Calculated properties

| formula | symmetry | case | theory | remark | result | measured |
|---|---|---|---|---|---|---|
| indium metal (In) | - | film, in (001) orientation,, about 7 Å thick, with Sn for the outermost In | r2SCAN meta-GGA | doubtful | work function Φ 3.97 eV | - |
| AgNiIn | I4mm | (100) surface, 7.9 Å film | DFT (PBEsol) | - | surface energy σ 1.29 J/m^2 | - |
| tetragonal InSc2N3 | I4/mmm | - | r2SCAN meta-GGA | - | elastic tensor component C44 150.0 GPa | - |
| monoclinic BiSb3Te6 | Cm | - | DFT-LDA | - | calculated energy of the lowest unoccupied state relative to the highest occupied state 0.063 eV | - |
| Sn2S3Se | P21/m | - | HSE06@PBE | - | calculated smallest direct gap 1.661 eV | - |
| delta′-NbN | P63/mmc | (11-20) surface, 9.0 Å film | vdW-DF-cx | doubtful: it includes the strain energy of another functional's geometry | surface energy σ 3.20 J/m^2 | - |
| 1T-tin(IV) selenide | P-3m1 | two-dimensional structure, 1 layer | DFT (PBE) | - | calculated smallest direct gap 1.117 eV | bulk SnSe2 (P-3m1): smallest direct gap 1.62 eV (optical measurement) |
| hexagonal Ru2Zr(10-10) surface | P6_3/mmc | 8.9 Å film | DFT (PBEsol) | - | density of states within about 0.2 eV of the Fermi energy 1.417 states/eV per atom | - |
| cubic Ag2Mg | Fd-3m | - | WC | - | density of states within about 0.4 eV of the Fermi energy 0.387 states/eV per atom | - |
| In3P2Sb | I-4m2 | (100) surface, 8.6 Å film | DFT-LDA | doubtful: it includes the strain energy of another functional's geometry | surface energy σ 0.64 J/m^2 | - |
| tetragonal WGeSi | I4mm | - | revPBE | doubtful: it includes the strain energy of another functional's geometry | E_f -0.08 eV per atom | - |
| trigonal silicon ditelluride (SiTe2) | P-3m1 | two-dimensional structure, 1 layer | LDA (VWN) | - | density of states within about 0.2 eV of the Fermi energy 0.449 states/eV per atom | - |
| monoclinic Ti4AuAgY2O12 | Pm | - | DFT (PBEsol) | - | density ρ 6.240 g/cm3; mean nearest-neighbour distance 1.942 Å; unit-cell parameter a 5.363 Å; b lattice parameter 7.382 Å; cell parameter along the c axis 5.822 Å; lattice angle β of the conventional cell 90.77 degrees | - |
| BaMoO3 | Cmmm | Sc substituting for Mo, under +2% of biaxial strain in the (110) plane (on the ordered crystal's own axes), 25% Sc | SCAN | - | density of states within about 0.4 eV of the Fermi energy 0.266 states/eV per atom | - |
| orthorhombic antimony(III) selenide (Sb2Se3) | Pnma | two-dimensional structure, 2 layers | PBE+D3(BJ) | - | mean nearest-neighbour distance 2.675 Å; z_max − z_min of the atomic positions 11.22 Å; average interlayer distance d 5.962 Å | - |
| orthorhombic Al2In2As3P | Fmm2 | neutral P antisite on the Al site, 40-atom cell, from the pure elements | PET-OMAD-S (machine-learned potential) | - | formation energy 2.38 eV | - |
| NaLiNb2O6 | R3 | - | HSE06 hybrid DFT | doubtful: it includes the strain energy of another functional's geometry | ΔH_mix relative to LiNbO3 (R3c) and NaNbO3 (R3c) 16.01 meV/atom | - |
| rhombohedral ZrHfN2I2 | R3m | two-dimensional structure, 2 layers | PBE+D3(BJ) | - | cleaving energy 0.36 J/m^2 | - |
| hexagonal molybdenum monophosphide(11-20) surface | - | 9.6 Å film | SevenNet-0 (machine-learned potential) | - | surface energy σ 1.49 J/m^2 | - |
| Heusler Co2FeSi(110) surface | - | 7.8 Å film | DFT (PBEsol) | - | surface energy σ 2.20 J/m^2 | - |
| WTiRu2O8 | Cmm2 | - | PET-MAD-S 1.6 (machine-learned potential) | - | B_0 234 GPa | - |
| tetragonal MnCaSi(100) surface | P4/nmm | 7.9 Å film | DFT (PBE) | - | mean nearest-neighbour distance 2.545 Å; height difference between the highest and lowest nuclei in the film 6.320 Å; min. internuclear distance 2.289 Å | - |
| CuGaAl | F-43m | neutral Ga vacancy, 24-atom cell | r2SCAN meta-GGA | - | average nearest-neighbor outward relaxation at the defect site 0.018 Å; displacement d_max of the most displaced host atom 0.018 Å | - |
| NbP | I41md | neutral Nb vacancy, 36-atom cell, P-rich | DFT (PBEsol) | doubtful: it includes the strain energy of another functional's geometry | formation energy 2.63 eV | - |